[r²SCAN+rVV10] double perovskite Sr2CuTeO6: magnetic moment = 0.10 μB/atom
[GGA-PBEsol] Na4IrS4 (C2/m, #12) (remark: not the ground state): longitudinal speed of sound in a polycrystal = 3.329 km/s, transverse speed of sound in a polycrystal = 1.658 km/s, elastic Debye temperature = 199.0 K
[r²SCAN] Mn3Au11 (C2/m): density of states within about 0.4 eV of the Fermi level = 0.271 states/eV per atom, spin polarisation near the Fermi level = -5.68 %, largest spin moment on one atom = 4.088 μB
[SevenNet-l3i5 (machine-learned potential)] TaNi5 (P-62m, #189): lowest optical phonon at the zone centre (negative if imaginary) = 124.8 cm⁻¹
[rev-vdW-DF2] VSe2 (R3m, #160), under an applied pressure of 0.5 GPa: density of states within about 0.2 eV of the Fermi level = 0.506 states/eV per atom, mean Fermi velocity = 2.042 10⁵ m/s, spin polarisation near the Fermi level = -42.47 %, largest spin moment on one atom = 0.800 μB
[rev-vdW-DF2] P4SeO7 (P-1, #2), under an applied pressure of 8 GPa: electron effective mass = 0.73 m_e
[HLE16] CS2 (Cmce), -1.6% biaxial strain in the (001) plane: median energy of the optical transitions = 4.300 eV
[GGA-PBEsol] LaAgTiO4 (P4/nmm, #129), under an applied pressure of 9 GPa: electron effective mass = 0.79 m_e
[PET-OMat-S (machine-learned potential)] TaRh2 (Cmcm, #63): energy relative to the Pnma structure = 39.37 meV/atom
[r²SCAN] A15 V3Au (Pm-3n), +1% uniaxial strain along [110]: volume = 14.3 Å³/atom [experiment: unstrained V3Au (Pm-3m): volume = 15.57 Å³/atom (diffraction)]
[r²SCANh] CsRb2ReO4 (I-4, #82), uniaxial strain ε = -3.6% along [110]: computed smallest direct gap = 3.118 eV
[GGA-PBEsol] Ba6SbP5 (P31m, #157): computed band gap = 0.42 eV